Relaxed structures from a DFT study of interstitial As in PbZrO3 (Pbam)

They can include metastable forms and reference structures, such as a clean host or a free molecule. Learned potentials proposed many of the starting structures, and made any amorphous part.

A periodic cell (AsO48Pb16Zr16, charge +4, atomic moments summing to 0.8 μB), relaxed in r2SCAN with forces of up to 0.11 eV/Å left:
81
Lattice="-5.9157 0 8.2202 5.9157 0 8.2202 0 11.8259 0" pbc="T T T"
O -0.087 3.136 1.869
O -0.181 9.086 1.872
Zr -1.442 7.561 2.025
Zr -1.482 1.326 2.097
As -1.462 4.438 2.078
O -0.12 5.827 2.095
O 0.194 0.181 2.352
O -1.271 1.752 4.129
O 1.646 4.152 4.105
Pb 1.817 7.575 4.078
O -1.675 7.766 4.093
O 1.363 10.025 4.107
Pb 1.211 1.479 4.193
Pb -1.13 10.288 4.236
Pb -1.492 4.294 4.815
O -2.879 5.856 5.833
O 0.149 0.094 5.856
O 3.145 5.777 5.954
O -0.023 5.907 5.984
O 3.096 11.735 6.042
Zr 4.409 1.449 6.14
Zr -4.377 10.367 6.146
O -2.782 11.653 6.07
Zr -1.512 1.375 6.181
Zr 1.463 4.465 6.177
Zr -1.424 7.433 6.173
Zr 1.58 10.372 6.185
O 0.073 2.944 6.313
O -2.805 3.046 6.292
O -3.225 8.634 6.317
O 2.692 8.639 6.297
O -0.24 9.095 6.276
O 3.077 3.013 6.381
Pb 4.338 4.584 7.558
Pb -4.75 1.427 8.071
O -1.136 1.115 8.223
O 4.758 1.112 8.239
Pb 1.231 1.543 8.195
O -4.072 4.793 8.222
O 1.704 4.764 8.212
O -1.763 7.12 8.207
O 4.137 7.221 8.21
Pb -4.19 7.408 8.213
Pb 1.746 7.379 8.201
Pb -1.233 10.354 8.226
Pb 4.698 10.371 8.188
O 1.201 10.632 8.222
O -4.712 10.7 8.219
Pb -1.698 4.471 8.283
O 0.196 2.821 10.003
O -2.777 3.063 10.085
O 2.683 8.62 10.117
O -3.188 8.697 10.113
O -0.25 9.107 10.141
O 3.173 3.105 10.157
Zr -1.49 1.448 10.28
Zr -4.306 4.455 10.275
Zr 1.334 4.467 10.272
O -0.013 5.951 10.349
Zr -1.422 7.437 10.256
Zr -4.343 10.399 10.264
Zr 1.536 10.356 10.271
O -2.777 11.705 10.425
O 3.018 11.763 10.394
O 3.136 5.737 10.471
O 0.109 0.059 10.646
O -2.912 5.915 10.58
Pb -1.19 10.344 12.18
Pb 1.215 1.526 12.262
O -1.247 1.838 12.333
O 1.411 4.167 12.325
Pb -1.713 4.443 12.263
O -1.66 7.747 12.327
O 1.363 9.992 12.337
Pb 1.825 7.513 12.396
O 0.249 0.247 14.166
Zr 1.441 4.483 14.348
O 0.014 5.982 14.432
Zr -1.412 7.515 14.369
O -0.215 9.127 14.578
O 0.006 3.047 14.756

A periodic cell (AsO48Pb16Zr16, charge +3), relaxed in r2SCAN with forces of up to 0.21 eV/Å left:
81
Lattice="-5.9157 0 8.2202 5.9157 0 8.2202 0 11.8259 0" pbc="T T T"
O -0.113 8.935 1.959
O 0.204 2.747 2.055
Zr 1.394 4.501 2.077
Zr -1.432 7.34 2.063
Zr -1.54 1.502 2.168
O -0.091 5.817 2.288
O -0.161 11.743 2.274
Pb 1.536 1.494 3.889
Pb -1.142 10.245 3.948
O 1.78 4.014 4.044
Pb -1.723 4.436 4.068
Pb 1.798 7.366 4.073
O -1.615 7.758 4.129
O 1.308 10.08 4.114
O -1.82 1.819 4.176
O -3.068 6.019 5.845
O 2.885 6.003 5.76
O -0.196 11.621 5.953
O -3.174 0.21 6.106
O 2.759 0.192 6.116
Zr -1.326 1.407 6.112
Zr 1.494 4.378 6.106
O -0.048 5.816 6.108
Zr -1.392 7.388 6.137
Zr -4.322 10.347 6.144
O 0.219 2.771 6.184
Zr 1.534 10.358 6.156
O 3.258 3.264 6.267
O -2.996 8.827 6.428
O 2.901 8.863 6.428
O -2.652 3.23 6.615
O -0.009 8.848 6.553
Pb -5.228 0.898 8.225
Pb 1.717 1.323 8.218
O -1.59 1.509 8.217
O 4.207 1.578 8.218
As -3.192 2.622 8.215
Pb 4.252 4.191 8.219
O -4.317 4.37 8.216
O 1.653 4.583 8.217
Pb -0.969 4.76 8.218
O -1.72 7.031 8.218
O 4.311 7.257 8.219
Pb 1.695 7.538 8.222
Pb -4.084 7.588 8.218
Pb 4.606 9.948 8.222
Pb -1.156 10.241 8.222
O -4.642 10.341 8.218
O 1.271 10.735 8.218
O -2.654 3.228 9.816
O -0.009 8.847 9.883
O -2.992 8.83 10.005
O 2.901 8.864 10.007
O 0.217 2.771 10.248
O 3.258 3.265 10.168
O -3.177 0.212 10.328
O 2.758 0.192 10.322
Zr -1.326 1.408 10.324
Zr 1.494 4.377 10.331
O -0.05 5.813 10.322
Zr -1.393 7.386 10.301
Zr -4.321 10.345 10.294
Zr 1.533 10.36 10.28
O -0.197 11.622 10.479
O -3.071 6.022 10.589
O 2.881 6.007 10.672
O -1.819 1.814 12.26
O -1.615 7.759 12.307
O 1.305 10.081 12.322
O 1.779 4.015 12.389
Pb -1.721 4.436 12.38
Pb 1.799 7.368 12.367
Pb -1.142 10.245 12.489
Pb 1.534 1.492 12.553
O -0.089 5.821 14.147
O -0.158 11.746 14.162
Zr -1.537 1.5 14.27
O 0.204 2.749 14.378
Zr 1.393 4.503 14.357
Zr -1.433 7.344 14.374
O -0.115 8.938 14.475

A periodic cell (AsO48Pb16Zr16, charge +2, atomic moments summing to 0.7 μB), relaxed in r2SCAN with forces of up to 0.12 eV/Å left:
81
Lattice="-5.9157 0 8.2202 5.9157 0 8.2202 0 11.8259 0" pbc="T T T"
O 0.221 2.793 1.847
O -0.117 8.941 1.934
Zr 1.433 4.434 2.038
As -1.392 10.261 2.042
Zr -1.469 7.225 2.082
O -0.051 5.84 2.198
O 0.057 0.012 2.318
Pb 1.119 1.464 4.113
O -1.317 1.843 4.099
O 1.647 4.122 4.099
Pb 1.781 7.395 4.057
O -1.678 7.703 4.122
O 1.57 10.053 4.092
Pb -1.811 4.338 4.162
Pb -1.527 10.246 4.792
O -3.064 5.995 5.839
O -0.025 11.821 5.805
O 2.772 6.106 5.922
O -2.99 0.062 6.037
O 2.912 0.091 6.115
Zr 4.397 1.576 6.11
Zr 1.431 4.427 6.135
O -0.098 5.801 6.064
Zr 1.502 10.369 6.101
Zr -1.528 1.522 6.189
Zr -1.425 7.295 6.166
Zr -4.427 10.377 6.194
O 0.23 2.773 6.328
O -2.711 3.177 6.314
O 3.191 3.194 6.341
O -0.114 8.939 6.349
O -3.06 8.816 6.384
O 2.885 8.865 6.467
Pb 4.474 10.486 7.517
Pb 1.807 7.347 8.047
O -1.156 1.185 8.208
O 4.696 1.253 8.202
Pb -4.74 1.455 8.249
Pb 1.282 1.467 8.172
Pb -1.722 4.445 8.206
Pb 4.211 4.404 8.184
O -4.127 4.74 8.211
O 1.78 4.753 8.214
O -1.77 7.026 8.215
O 4.159 7.023 8.225
Pb -4.15 7.484 8.207
O -4.676 10.645 8.215
O 1.161 10.722 8.215
Pb -1.221 10.306 8.308
O -3.061 8.778 9.964
O 3.008 8.959 10.028
O 0.285 2.74 10.107
O -2.693 3.181 10.111
O 3.216 3.205 10.101
O -0.145 8.985 10.087
Zr -1.499 1.515 10.242
Zr 4.372 1.558 10.252
Zr 1.419 4.454 10.255
Zr -1.424 7.349 10.272
Zr -4.265 10.398 10.27
Zr 1.455 10.4 10.272
O -2.886 0.021 10.357
O 2.817 0.17 10.377
O -0.123 5.788 10.409
O -3.041 5.996 10.604
O 2.822 6.032 10.608
O -0.061 11.79 10.632
Pb 1.206 1.539 12.245
Pb -1.783 4.402 12.21
Pb -1.195 10.326 12.228
O -1.302 1.875 12.308
O 1.641 4.079 12.325
O -1.68 7.722 12.316
O 1.41 10.053 12.32
Pb 1.772 7.388 12.416
O -0.104 11.751 14.086
O -0.095 5.815 14.224
Zr 1.408 4.434 14.39
Zr -1.416 7.338 14.35
O -0.08 8.893 14.519
O 0.227 2.775 14.598

A periodic cell (AsO48Pb16Zr16, charge +1), relaxed in r2SCAN with forces of up to 0.13 eV/Å left:
81
Lattice="-5.9157 0 8.2202 5.9157 0 8.2202 0 11.8259 0" pbc="T T T"
O 0.212 2.764 1.891
O -0.217 8.989 1.886
Zr -1.46 7.372 2.046
Zr 1.399 4.519 2.143
O -0.02 5.915 2.159
O 0.02 11.788 2.311
Pb 1.253 1.546 3.86
Pb 1.767 7.403 4.003
Pb -1.161 10.364 3.956
O 1.428 4.068 4.116
O -1.652 7.769 4.102
O 1.353 10.002 4.126
O -1.123 1.721 4.154
Pb -1.558 4.393 4.242
O -2.855 3.095 5.817
O -3.067 5.947 5.795
O 2.75 6.123 5.898
O 2.85 0.122 5.998
O -0.123 5.792 5.999
O -0.125 11.693 5.959
O -3.071 0.139 6.085
Zr 4.346 1.466 6.149
Zr 1.567 4.454 6.112
Zr -1.422 7.422 6.115
Zr -4.349 10.363 6.138
Zr 1.539 10.405 6.15
Zr -1.446 1.45 6.169
O 3.3 3.281 6.195
O -3.044 8.794 6.368
O -0.019 8.856 6.428
O 0.177 2.876 6.513
O 2.938 8.911 6.561
Pb 4.341 4.402 8.112
Pb 1.744 7.522 8.111
Pb 4.731 10.207 8.131
Pb -1.147 10.333 8.136
Pb -4.918 1.24 8.193
O 4.35 1.463 8.243
Pb 1.264 1.583 8.229
O -4.146 4.428 8.224
O 1.919 4.597 8.246
Pb -0.802 4.819 8.215
O 4.13 7.009 8.243
O -1.728 7.154 8.221
Pb -4.137 7.649 8.198
O -4.572 10.291 8.234
O -1.125 1.073 8.264
As -2.87 3.056 8.291
O 1.227 10.648 8.254
O 0.111 2.921 9.933
O 2.736 8.683 10.055
O -2.824 3.004 10.168
O -3.169 8.675 10.15
O -0.219 9.047 10.156
Zr 4.356 1.482 10.31
Zr 1.552 4.434 10.328
Zr -1.423 7.401 10.297
Zr -4.332 10.367 10.298
Zr 1.573 10.376 10.281
Zr -1.346 1.362 10.355
O 0.018 5.946 10.413
O -2.886 11.793 10.43
O 3.045 3.019 10.513
O 3.075 11.719 10.523
O -2.989 5.899 10.609
O 0.078 11.815 10.674
O 2.957 5.888 10.759
Pb 1.793 7.41 12.247
O -1.262 1.894 12.344
O 1.058 4.144 12.335
Pb -1.449 4.37 12.261
Pb -1.116 10.271 12.284
O -1.655 7.723 12.363
O 1.33 9.995 12.354
Pb 1.378 1.633 12.623
O -0.113 11.724 14.241
Zr 1.418 4.503 14.304
O -0.248 5.702 14.397
Zr -1.462 7.379 14.396
O 0.281 2.689 14.621
O -0.094 8.878 14.635

A periodic cell (AsO48Pb16Zr16, charge +4, atomic moments summing to 0.8 μB), relaxed in r2SCAN with forces of up to 0.14 eV/Å left:
81
Lattice="-5.9157 0 8.2202 5.9157 0 8.2202 0 11.8259 0" pbc="T T T"
O -0.089 3.141 1.86
O -0.181 9.087 1.87
Zr -1.442 7.562 2.022
Zr -1.482 1.326 2.095
As -1.456 4.435 2.128
O -0.125 5.823 2.089
O 0.198 0.187 2.346
O -1.273 1.753 4.128
O 1.642 4.153 4.102
Pb 1.817 7.574 4.085
O -1.675 7.764 4.091
O 1.361 10.026 4.105
Pb 1.211 1.479 4.192
Pb -1.131 10.285 4.236
Pb -1.486 4.29 4.841
O -2.878 5.854 5.838
O 0.15 0.094 5.853
O 3.143 5.778 5.953
O -0.017 5.913 5.988
O 3.096 11.735 6.038
Zr 4.41 1.451 6.139
Zr -4.378 10.366 6.145
O -2.782 11.652 6.068
Zr -1.511 1.372 6.181
Zr 1.467 4.465 6.176
Zr -1.423 7.435 6.174
Zr 1.579 10.374 6.186
O 0.072 2.945 6.318
O -2.81 3.04 6.297
O -3.225 8.632 6.316
O 2.69 8.639 6.291
O -0.242 9.098 6.274
O 3.078 3.017 6.377
Pb 4.332 4.582 7.579
Pb -4.749 1.427 8.078
O -1.135 1.112 8.223
O 4.759 1.11 8.237
Pb 1.231 1.539 8.193
O -4.072 4.795 8.221
O 1.705 4.765 8.211
O -1.763 7.12 8.207
O 4.136 7.224 8.208
Pb -4.19 7.409 8.213
Pb 1.743 7.38 8.201
Pb -1.234 10.354 8.229
Pb 4.7 10.37 8.184
O 1.2 10.635 8.221
O -4.712 10.704 8.216
Pb -1.699 4.478 8.29
O 0.2 2.818 10.003
O -2.782 3.06 10.08
O 3.181 3.112 10.15
O 2.684 8.621 10.116
O -3.185 8.7 10.108
O -0.247 9.106 10.136
Zr -1.49 1.45 10.279
Zr -4.302 4.457 10.274
Zr 1.335 4.467 10.27
O -0.011 5.952 10.345
Zr -1.421 7.439 10.257
Zr -4.342 10.398 10.263
Zr 1.535 10.356 10.271
O -2.779 11.708 10.423
O 3.015 11.767 10.394
O 3.141 5.735 10.461
O -2.911 5.914 10.576
O 0.106 0.057 10.65
Pb -1.187 10.349 12.187
Pb 1.213 1.527 12.263
O -1.248 1.842 12.331
O 1.413 4.17 12.324
Pb -1.71 4.444 12.27
O -1.662 7.746 12.326
O 1.363 9.988 12.335
Pb 1.825 7.514 12.395
O 0.239 0.234 14.153
Zr 1.434 4.48 14.35
O 0.012 5.98 14.426
Zr -1.412 7.511 14.368
O -0.214 9.123 14.577
O 0.01 3.038 14.752

A periodic cell (AsO96Pb32Zr32, charge -3), relaxed in r2SCAN:
161
Lattice="0 11.8259 -8.2202 0 -11.8259 -8.2202 -11.8314 0 -8.2202" pbc="T T T"
Zr -10.402 -1.422 -22.504
O -8.882 0.014 -22.536
O -9.761 -1.993 -20.551
As -11.828 0.007 -20.55
Pb -9.978 1.866 -20.552
O -5.885 0.024 -18.842
O -11.814 -5.932 -18.645
Zr -10.403 -1.421 -18.598
O -8.882 0.014 -18.567
Zr -10.372 -7.347 -18.487
O -2.954 -0.003 -18.477
Zr -7.403 1.46 -18.464
O -11.61 2.83 -18.536
Zr -10.415 4.511 -18.483
O -9.079 -3.142 -18.299
O -6.125 -2.796 -18.287
O -8.649 3.112 -18.31
O -5.708 2.807 -18.228
Pb -10.675 -10.356 -16.498
Pb -10.102 -4.141 -16.457
Pb -7.163 -1.488 -16.458
O -7.702 7.115 -16.452
Pb -7.677 -7.445 -16.432
O -10.089 -7.153 -16.441
O -7.701 -4.709 -16.429
O -10.476 -1.762 -16.439
O -4.768 -1.129 -16.436
O -7.047 1.15 -16.444
Pb -10.676 1.472 -16.384
Pb -4.649 1.502 -16.419
Pb -7.679 4.382 -16.448
O -10.088 4.671 -16.44
Pb -10.101 7.684 -16.425
O -10.48 10.063 -16.442
O 0.001 0.002 -15.133
O -6.098 -2.826 -14.681
O -11.83 0 -14.659
O -8.628 3.117 -14.651
O -8.651 -8.716 -14.573
O -3.176 -3.104 -14.574
O -5.686 2.784 -14.57
O -2.741 3.153 -14.574
O -9.078 8.686 -14.585
Zr -4.499 -7.388 -14.394
Zr -10.415 -7.315 -14.398
Zr -7.326 -4.431 -14.393
O -9.058 -3.117 -14.435
Zr -4.419 -1.455 -14.414
Zr -10.278 -1.445 -14.383
O -8.88 0.018 -14.419
Zr -7.421 1.477 -14.366
O -11.591 2.815 -14.364
Zr -10.371 4.479 -14.393
Zr -4.472 4.458 -14.402
Zr -7.356 7.377 -14.403
O -11.611 -8.995 -14.344
O -0.217 -2.827 -14.319
O -2.953 -0.002 -14.309
Zr -1.425 1.427 -14.285
O -5.92 5.908 -14.302
O -5.921 -5.919 -14.241
O -11.814 5.894 -14.236
O -8.849 -5.905 -14.019
O -2.986 -5.911 -14.031
O -5.964 -0.045 -14.043
O -8.822 5.876 -14.011
O -3.013 5.962 -14.023
Pb -4.792 -10.372 -12.33
O -7.133 -9.997 -12.33
O -4.38 -7.681 -12.331
O -10.162 -7.548 -12.33
Pb -1.843 -7.416 -12.332
Pb -7.646 -7.263 -12.329
Pb -4.175 -4.549 -12.333
Pb -9.98 -4.419 -12.331
O -1.683 -4.282 -12.33
O -7.441 -4.144 -12.33
Pb -1.831 -1.864 -12.33
O -4.7 -1.831 -12.33
O -10.585 -1.516 -12.33
Pb -7.039 -1.42 -12.335
Pb -4.483 1.616 -12.331
Pb -10.619 1.713 -12.331
O -7.452 1.768 -12.331
O -2.064 2 -12.33
O -10.066 4.036 -12.33
O -4.322 4.091 -12.331
Pb -1.796 4.328 -12.333
Pb -7.676 4.454 -12.33
Pb -4.152 7.39 -12.329
Pb -10.033 7.502 -12.328
O -7.493 7.743 -12.331
O -4.389 10.041 -12.331
Pb -7.332 10.23 -12.328
O -8.823 5.876 -10.651
O -8.85 -5.905 -10.641
O -2.987 -5.91 -10.629
O -5.971 -0.05 -10.618
O -3.014 5.961 -10.638
O -5.925 -5.924 -10.419
Zr -1.426 1.427 -10.376
O -5.923 5.905 -10.359
O -0.017 5.931 -10.424
Zr -1.545 -10.376 -10.279
Zr -4.498 -7.388 -10.268
Zr -1.413 -4.509 -10.262
Zr -7.325 -4.432 -10.268
O -0.215 -2.828 -10.341
Zr -10.278 -1.445 -10.278
O -2.956 0.001 -10.35
Zr -7.422 1.476 -10.295
O -11.589 2.813 -10.296
Zr -4.471 4.456 -10.259
Zr -7.356 7.376 -10.258
Zr -1.455 7.351 -10.268
O -0.229 9.011 -10.31
Zr -4.404 10.361 -10.297
O -2.758 -8.699 -10.239
O -9.054 -3.113 -10.225
Zr -4.421 -1.455 -10.248
O -8.889 0.025 -10.24
O -3.172 -3.1 -10.083
O -5.683 2.78 -10.092
O -2.742 3.151 -10.084
O -6.091 -2.833 -9.973
O -8.627 3.119 -10.009
O -3.193 8.722 -10.006
O -0.001 0.001 -9.527
Pb -1.145 10.362 -8.285
O -1.367 -10.066 -8.223
Pb -1.725 -7.684 -8.202
O -4.134 -7.14 -8.231
O -1.727 -4.661 -8.22
Pb -4.149 -4.363 -8.227
Pb -7.162 -1.492 -8.204
Pb -1.146 -1.466 -8.156
O -4.769 -1.126 -8.225
O -7.046 1.15 -8.217
Pb -4.648 1.5 -8.241
O -1.364 1.76 -8.217
Pb -1.725 4.142 -8.238
O -4.134 4.69 -8.21
O -1.73 7.165 -8.221
Pb -4.148 7.46 -8.216
O -3.191 -3.103 -6.439
O -6.124 -2.796 -6.378
O -5.711 2.81 -6.433
Zr -1.455 -4.474 -6.174
O -2.95 -0.006 -6.186
Zr -7.403 1.46 -6.197
Zr -1.544 1.45 -6.162
O -2.76 3.126 -6.202
Zr -1.412 7.318 -6.179
O -0.23 -2.813 -6.13
Zr -4.404 -1.465 -6.144
O -0.015 -5.893 -6.016
O -5.881 0.027 -5.818
O -1.77 -4.034 -4.11
Pb -1.2 -1.712 -4.11
O -1.231 1.537 -4.11
O -0.003 -0.003 -1.781

A periodic cell (AsO96Pb32Zr32, charge -1), relaxed in r2SCAN:
161
Lattice="0 11.8259 -8.2202 0 -11.8259 -8.2202 -11.8314 0 -8.2202" pbc="T T T"
O -11.753 0.031 -22.219
O -10.129 -1.771 -20.55
Pb -10.529 1.473 -20.552
O -10.2 4.079 -20.55
O -11.75 0.033 -18.882
O -5.89 0.016 -18.869
O -11.815 -5.914 -18.617
Zr -10.403 -7.38 -18.485
Zr -4.388 -1.456 -18.476
Zr -10.229 -1.442 -18.48
O -8.796 -0.015 -18.547
Zr -7.408 1.494 -18.485
Zr -10.406 4.461 -18.488
O -11.639 -9.001 -18.264
O -6.117 -2.807 -18.266
O -8.68 3.103 -18.264
O -9.058 -3.109 -18.195
O -5.711 2.815 -18.25
O -11.635 2.864 -18.145
Pb -10.611 -10.312 -16.446
Pb -7.636 -7.438 -16.437
O -10.036 -7.002 -16.439
O -7.714 -4.808 -16.44
Pb -10.115 -4.378 -16.437
Pb -7.139 -1.501 -16.445
O -4.755 -1.151 -16.405
O -10.681 -1.146 -16.446
O -7.072 1.155 -16.435
O -1.163 1.16 -16.406
Pb -10.611 1.512 -16.435
Pb -4.669 1.483 -16.366
Pb -7.635 4.388 -16.444
O -10.037 4.821 -16.44
O -7.713 7.017 -16.44
Pb -10.115 7.449 -16.442
O -10.68 10.68 -16.435
O -11.632 -8.964 -14.736
O -6.116 -2.851 -14.735
O -8.695 3.119 -14.688
O -9.054 8.72 -14.689
O -8.677 -8.72 -14.615
O -9.073 -3.093 -14.613
O -11.635 2.821 -14.615
O -5.764 2.857 -14.601
O -3.173 -3.085 -14.535
O -2.959 0.007 -14.495
O -2.746 3.096 -14.54
Zr -7.407 -10.332 -14.395
Zr -10.406 -7.365 -14.393
Zr -4.486 -7.391 -14.393
Zr -7.345 -4.448 -14.392
Zr -10.344 -1.481 -14.395
Zr -7.522 1.454 -14.4
Zr -10.404 4.446 -14.395
Zr -4.489 4.493 -14.393
Zr -7.345 7.393 -14.395
Zr -10.228 10.383 -14.4
Zr -4.468 -1.489 -14.284
O -8.954 0.026 -14.336
Zr -1.45 1.502 -14.284
O -11.817 5.909 -14.263
O -5.931 5.93 -14.258
O -8.798 11.813 -14.333
O -5.909 -5.91 -14.229
O -2.928 -5.963 -14.084
O -2.988 5.972 -14.076
O -8.874 -5.908 -13.992
O -5.997 -0.021 -13.998
O -8.874 5.919 -13.964
Pb -4.732 -10.384 -12.33
O -7.23 -9.999 -12.33
O -4.253 -7.741 -12.33
Pb -7.725 -7.378 -12.332
Pb -1.804 -7.401 -12.331
Pb -4.173 -4.501 -12.329
Pb -10.03 -4.434 -12.33
O -1.645 -4.215 -12.33
O -7.549 -4.066 -12.33
O -5.028 -2.189 -12.331
O -10.521 -1.818 -12.33
Pb -0.887 -1.801 -12.331
Pb -7.222 -1.463 -12.329
As -2.958 0.005 -12.316
Pb -10.662 1.48 -12.331
O -7.622 1.784 -12.33
Pb -5.029 1.809 -12.331
O -0.89 2.2 -12.332
O -10.183 4.055 -12.33
O -4.274 4.224 -12.33
Pb -7.75 4.453 -12.333
Pb -1.745 4.522 -12.331
Pb -9.997 7.39 -12.328
Pb -4.118 7.411 -12.328
O -7.567 7.784 -12.33
O -4.548 10.007 -12.329
Pb -7.089 10.357 -12.328
O -8.873 -5.909 -10.668
O -5.997 -0.02 -10.661
O -8.872 5.917 -10.695
O -2.926 -5.965 -10.577
O -2.986 5.97 -10.584
O -5.907 -5.908 -10.43
Zr -4.472 -1.493 -10.375
Zr -1.447 1.505 -10.376
O -5.929 5.932 -10.401
O -0.008 5.924 -10.436
Zr -1.531 -10.361 -10.256
Zr -4.487 -7.391 -10.267
Zr -1.428 -4.483 -10.267
Zr -7.346 -4.449 -10.267
Zr -10.344 -1.481 -10.265
O -8.951 0.022 -10.326
Zr -7.523 1.454 -10.261
Zr -4.49 4.493 -10.267
Zr -7.345 7.392 -10.264
Zr -1.433 7.403 -10.267
O -2.954 0 -10.162
O -3.178 -3.09 -10.126
O -0.159 -2.841 -10.064
O -5.766 2.856 -10.062
O -2.748 3.094 -10.12
O -2.771 -8.746 -10.002
O -9.076 -3.096 -10.047
O -8.7 3.114 -9.967
O -3.154 8.751 -10.008
O -0.214 9.028 -10.034
O -6.121 -2.848 -9.928
Pb -1.25 -1.469 -8.295
O -4.755 -1.151 -8.254
O -1.162 1.159 -8.254
Pb -4.671 1.483 -8.294
Pb -1.749 -7.466 -8.205
O -4.145 -7.075 -8.214
O -1.774 -4.734 -8.225
Pb -4.169 -4.352 -8.239
Pb -7.141 -1.499 -8.213
O -7.071 1.155 -8.225
Pb -1.75 4.361 -8.236
O -4.145 4.749 -8.226
O -1.774 7.091 -8.215
Pb -4.17 7.475 -8.198
Pb -1.249 10.355 -8.144
O -3.152 -3.072 -6.432
O -6.115 -2.808 -6.393
O -0.211 -2.8 -6.405
O -5.708 2.813 -6.41
O -2.767 3.082 -6.436
O -0.154 8.981 -6.379
Zr -1.433 -4.422 -6.173
Zr -4.388 -1.456 -6.184
Zr -1.531 1.464 -6.184
Zr -1.428 7.343 -6.173
O -2.959 0.005 -6.052
O -0.009 -5.903 -6.003
O -5.89 0.016 -5.79
O -0.026 -0.001 -5.789
O -1.665 -4.071 -4.11
Pb -1.188 -1.438 -4.109
O -1.373 1.834 -4.11
O -0.026 0 -2.43
O -2.959 0.004 -2.167

A periodic cell (AsO96Pb32Zr32, charge +1), relaxed in r2SCAN:
161
Lattice="0 11.8259 -8.2202 0 -11.8259 -8.2202 -11.8314 0 -8.2202" pbc="T T T"
O -8.859 -0.004 -22.456
O -11.807 -0.011 -22.21
O -10.475 -1.83 -20.555
Pb -10.629 1.47 -20.536
O -10.411 4.103 -20.537
O -11.771 0.023 -18.864
O -5.849 0.034 -18.871
O -11.711 -5.794 -18.678
O -8.815 -0.037 -18.666
Zr -10.256 -1.467 -18.496
Zr -7.434 1.468 -18.515
Zr -10.301 4.442 -18.47
O -11.669 6.062 -18.549
O -9.08 -3.137 -18.302
O -6.114 -2.795 -18.266
O -11.654 -8.976 -18.243
O -11.635 2.839 -18.174
O -5.788 2.854 -18.232
O -8.714 3.054 -18.224
Pb -10.589 -10.273 -16.464
Pb -7.632 -7.433 -16.464
O -10.068 -7.02 -16.452
Pb -7.118 -1.496 -16.45
O -7.085 1.097 -16.453
Pb -4.683 1.553 -16.499
O -7.702 7.039 -16.454
O -7.715 -4.783 -16.437
Pb -10.124 -4.423 -16.442
O -10.634 -1.173 -16.446
O -4.717 -1.157 -16.447
O -1.179 1.1 -16.436
Pb -10.586 1.549 -16.426
Pb -7.615 4.399 -16.416
O -10.004 4.824 -16.427
Pb -10.113 7.415 -16.444
O -11.598 -9.056 -14.666
O -11.652 2.845 -14.676
O -5.747 2.806 -14.689
O -8.699 -8.735 -14.631
O -9.096 -3.144 -14.594
O -3.157 -3.118 -14.617
O -6.115 -2.805 -14.63
O -8.677 3.082 -14.641
O -9.038 8.741 -14.63
O -2.84 3.009 -14.529
Zr -7.447 -10.358 -14.383
Zr -10.341 -7.371 -14.366
Zr -4.52 -7.37 -14.403
Zr -7.351 -4.414 -14.391
Zr -10.273 -1.461 -14.381
Zr -4.376 -1.488 -14.388
Zr -1.474 1.351 -14.368
Zr -7.439 1.451 -14.396
Zr -4.604 4.441 -14.397
As -1.613 4.43 -14.374
Zr -10.395 4.457 -14.382
Zr -7.356 7.416 -14.394
Zr -10.27 10.347 -14.389
O -11.627 -5.675 -14.269
O -5.964 5.899 -14.284
O -5.936 -5.918 -14.191
O -8.823 -0.038 -14.228
O -2.926 -0.032 -14.214
O -2.893 5.812 -14.141
O -8.808 -5.972 -13.957
O -2.947 -5.932 -14.039
O -11.771 0.036 -14.002
O -5.877 0.015 -14.004
O -8.867 5.916 -13.994
Pb -1.822 -7.41 -12.467
Pb -4.74 -10.347 -12.361
O -4.319 -7.738 -12.353
Pb -4.736 1.48 -12.356
Pb -7.658 4.481 -12.374
O -7.21 -9.994 -12.338
Pb -7.533 -7.269 -12.347
Pb -10.054 -4.443 -12.334
Pb -4.139 -4.445 -12.342
O -7.516 -4.065 -12.335
O -1.634 -4.072 -12.349
O -4.591 -1.864 -12.334
O -10.476 -1.838 -12.329
Pb -7.063 -1.467 -12.33
Pb -1.129 -1.511 -12.3
Pb -10.641 1.457 -12.331
O -1.26 1.838 -12.305
O -7.208 1.851 -12.34
O -10.208 4.067 -12.342
O -4.478 4.121 -12.347
Pb -10.03 7.394 -12.294
O -7.511 7.747 -12.333
O -4.583 9.959 -12.336
Pb -7.052 10.338 -12.342
Pb -4.062 7.403 -12.221
Pb -1.359 4.305 -11.655
O -8.792 -5.977 -10.704
O -11.77 0.022 -10.673
O -8.813 5.877 -10.676
O -2.935 -5.93 -10.636
O -5.856 0.039 -10.65
O -2.948 5.916 -10.561
O -5.918 -5.905 -10.507
O -2.882 -0.089 -10.429
O -8.814 -0.036 -10.439
O -5.888 5.943 -10.377
Zr -4.514 -7.386 -10.279
Zr -7.339 -4.426 -10.276
Zr -1.403 -4.38 -10.324
Zr -10.264 -1.462 -10.277
Zr -4.383 -1.485 -10.282
Zr -7.427 1.473 -10.29
Zr -4.496 4.437 -10.317
Zr -10.341 4.459 -10.319
Zr -7.329 7.393 -10.274
Zr -1.385 7.404 -10.26
Zr -4.373 10.361 -10.281
Zr -1.518 1.39 -10.247
O -2.907 -8.9 -10.125
O -9.097 -3.147 -10.053
O -3.156 -3.125 -10.065
O -0.217 -2.745 -10.109
O -3.186 8.674 -10.106
O -0.233 9.08 -10.075
O -6.121 -2.797 -10.044
O -5.773 2.858 -9.968
O -2.835 2.988 -10.008
O -8.707 3.073 -10.017
Pb -1.536 -7.269 -8.898
Pb -4.166 7.402 -8.255
O -4.179 -7.098 -8.243
O -1.706 -4.718 -8.245
Pb -4.123 -4.432 -8.233
Pb -7.118 -1.497 -8.205
Pb -1.213 -1.481 -8.243
O -10.654 -1.155 -8.224
O -4.718 -1.16 -8.224
O -7.094 1.119 -8.221
O -1.166 1.083 -8.208
Pb -4.704 1.543 -8.244
O -4.14 4.761 -8.211
O -1.763 7.097 -8.225
Pb -1.209 10.305 -8.221
Pb -1.758 4.383 -8.146
O -3.144 -3.135 -6.405
O -6.098 -2.811 -6.412
O -0.206 -2.728 -6.389
O -5.734 2.824 -6.43
O -2.745 3.096 -6.359
O -0.174 9.009 -6.389
Zr -1.367 -4.328 -6.178
Zr -4.367 -1.481 -6.168
Zr -1.417 7.398 -6.177
Zr -1.506 1.439 -6.15
O -2.918 -0.032 -6.006
O -0.029 5.886 -6.027
O -5.889 0.001 -5.806
O -1.624 -4.134 -4.12
Pb -1.137 -1.436 -4.061
O -1.286 1.819 -4.114
O -2.851 -0.111 -2.234
Zr -1.526 1.437 -2.065
